First-principles data

r²SCAN gives SbAsO4 (P21/m) a volume of 15.3 Å³ per atom. In the lab, SbAsO4 (P21/m) shows a volume of 14.65 Å³/atom (diffraction).

HSE06 predicts that Y₂CaO₄ (Cmc2₁, no. 36) has a computed band gap of 4.66 eV.

r²SCAN gives TbNbO4 (C2/c) (remark: 4f moments left out) a net magnetic moment of 0.00 μB per atom.

HSE06 gives GaLaTeO₆ (P312, no. 149) a computed band gap of 5.29 eV.